Calculated properties

B2 CoFe in Pm-3m by PBE → lattice parameter a 2.848 angstrom; vs lab value: a = 2.85 Å (B2, 298 K)
WSSe, chromium dopant on a tungsten site (Cr_W) in a sheet, doped with 8.33% chromium by PBEsol (remark: doubtful) → EA 3.8 eV
tetragonal TaWMo10 in I4/mmm, no. 139 by PBEsol → density 11.79 g/cc, average distance from each atom to its closest neighbor 2.717 angstrom, lattice parameter a 4.447 angstrom, c lattice constant 18.86 angstrom, mean W–neighbor distance (8 nearest neighbors) 2.738 angstrom, mean Ta–neighbor distance (8 nearest neighbors) 2.738 angstrom
BaSrTiSnO6 in I-4 by MACE-MPA-0+D3(BJ) (machine-learned potential) → V/N 13 A^3/atom
orthorhombic GaAl5P6 in C222, no. 21, neutral phosphorus-site vacancy (V_P) (next to 3 Al and 1 Ga), supercell size: 24 atoms by PW91 → theoretical HOMO-LUMO gap 0.000 eV
bcc Hg, (0 0 1) surface, film thickness 9.4 Å by PBE → valence band maximum below the vacuum level 5.1 eV
trigonal Cu2InAlO4 in P-3m1, no. 164 by r2SCAN+rVV10 (remark: doubtful) → reciprocal of the direction-averaged inverse hole effective mass 3.139 m_e
trigonal TiNbC in P3m1, no. 156 by r2SCAN → density of states within about 0.4 eV of the Fermi energy 0.736 states/eV per atom
tetragonal Fe2SSe in P4mm, no. 99, ultrathin sheet, 2L by PBE (remark: doubtful) → density of states within about 0.2 eV of the Fermi energy 0.625 states/eV per atom
tetragonal FeSe in P4/nmm, no. 129, ultrathin sheet, 4L by LDA (remark: doubtful) → E_vac − EF 4.6 eV; vs lab value: FeSe (P4/nmm): work function 5.05 eV (on the (001) face, by laser photoemission, on a cleaved crystal)
monoclinic Sn2GeSi in Cm, no. 8, (0 1 0) surface, film thickness 11.0 Å by LDA → E_vac − EF 4.3 eV
SnSi3Ge4 in P-43m by r2SCAN → V/N 23 A^3/atom
TiSi3O8 in Immm by PBEsol → lattice parameter a 5.539 angstrom, lattice constant b 6.047 angstrom, c lattice constant 6.150 angstrom
monoclinic MgCdCl4 in C2/m, no. 12 by PBE+D3 → reciprocal of the direction-averaged inverse hole effective mass 1.481 m_e
tetragonal HgZnSiS4 in I-4, no. 82 by PBE → lattice parameter a 5.768 angstrom, c lattice constant 9.839 angstrom
alpha-quartz SiO2 in P3221, (0001) surface, 9.1 Å film by PBE → EA 4.6 eV; vs lab value: SiO2 (amorphous): electron affinity 0.9 eV (300 K, approximate)
Ga4Te3S, ultrathin sheet by PBE → theoretical band-gap energy 1.1 eV
Mg5CdO6 in C2/m, (100) surface, 9.2 Å film by r2SCAN → valence band maximum below the vacuum level 4.6 eV
CuPt-ordered InGaP2 in R3m, (11-20) surface, 8.0 Å film by PBEsol → EA 4.1 eV
orthorhombic Rh2Sn in Pnma, no. 62, (0 1 0) surface, film thickness 8.4 Å by r2SCAN → density of states within about 0.2 eV of the Fermi energy 0.793 states/eV per atom
matlockite-type BiOBr, ultrathin sheet, 2L by optB86b-vdW → valence band maximum below the vacuum level 7.3 eV; vs lab value: BiOBr (P4/nmm): ionisation energy 5.94 eV (as-prepared powder, UPS)
orthorhombic IrCuAl2 in Cmme, no. 67, (1 1 0) surface, film thickness 8.7 Å by rev-vdW-DF2 (remark: doubtful: it includes the strain energy of another functional's geometry) → surface energy 1.8 J m⁻²
rhombohedral Lu2S3 in R-3c, no. 167 by r2SCAN → E_f -2.3 eV per atom
2H-AlP, silicon dopant on a phosphorus site (Si_P), substituted fraction x = 1/18 by PBEsol → theoretical largest Eg near the Fermi energy 1.513 eV, theoretical HOMO-LUMO gap 0.000 eV; vs lab value: undoped AlP (phase not stated): band gap 2.45 eV (approximate)